{"compound": "Zr2Cu4Se3S3", "space_group": "#8", "system": "-4.5% biaxial strain in the (001) plane", "method": "PET-MAD-S 1.6 (machine-learned potential)", "strain energy per atom [meV per atom]": 29.53, "mean in-plane stress (negative in compression) [GPa]": -5.486}
{"compound": "LiAlSi", "space_group": "F-43m", "method": "PET-OMAD-S (machine-learned potential)", "bulk modulus B0 [GPa]": 67}
{"compound": "PoGa2S4", "space_group": "#87", "method": "r2SCAN meta-GGA", "mass density [g cm⁻³]": 4.544, "avg. NN distance rNN [Å]": 2.366, "unit-cell parameter a [Å]": 7.524, "unit-cell edge length c [Å]": 6.153, "average distance from Ga to its 4 nearest neighbors [Å]": 2.298}
{"compound": "zinc-blende MgSe", "space_group": "F-43m", "method": "PET-MAD-S 1.6+D3(BJ) (machine-learned potential)", "V/N [Å^3/atom]": 26}
{"compound": "ZnBa2H6", "space_group": "#164", "system": "-1.2% biaxial strain in the (0001) plane", "method": "r2SCAN+D4", "lowest zone-center optical phonon frequency (negative if imaginary) [cm^-1]": 100.2, "average electronic part of the relative permittivity": 5.359, "polarization-averaged long-wavelength refractive index": 2.315, "birefringence (ne − no)": -0.072}
{"compound": "La2In2O2Se3S", "space_group": "Pmc21", "method": "DFT (PBEsol)", "formation enthalpy [eV per atom]": -1.7}
{"compound": "stishovite (SiO2)", "space_group": "#136", "system": "-1% uniaxial strain along [100]", "measured": "unstrained SiO2 (P42/mnm): volume 7.75 Å³/atom (diffraction)", "method": "r2SCAN meta-GGA", "V/N [Å^3/atom]": 8}
{"compound": "ZnAu3", "space_group": "Pm-3m", "measured": "ZnAu3 (Cmce): volume 16.26 Å³/atom (diffraction)", "method": "HSE06 hybrid DFT", "V/N [Å^3/atom]": 17}
{"compound": "Ni2SrF6", "space_group": "#162", "method": "r2SCAN+rVV10", "remark": "doubtful", "electron effective mass [m_0]": 6.54}
{"compound": "CN", "space_group": "#58", "system": "-0.5% uniaxial strain along [010]", "measured": "unstrained CN (Pbca): highest zone-centre phonon 2340 cm⁻¹ (20 K, Raman spectroscopy)", "method": "B3LYP", "remark": "without LO-TO splitting", "ω_max(Γ) [cm^-1]": 1363}
{"compound": "Ga3Pd2Sc3Si", "space_group": "#189", "method": "PET-OMAD-S (machine-learned potential)", "V/N [Å^3/atom]": 17}
{"compound": "fluorite-type PtAl2", "space_group": "Fm-3m", "method": "DFT (PBEsol)", "remark": "doubtful", "mean density of states in a window of roughly ±0.4 eV centred on EF [states/eV per atom]": 0.347}